α-quartz SiO2 (No. 154), -3% biaxial strain parallel to (0001), zero out-of-plane strain by HSE06@PBE => calculated E_g (direct) 7.976 eV [experiment: unstrained SiO2 (P42/mnm): optical gap 8.75 eV (single crystal, 290 K, optical absorption threshold)]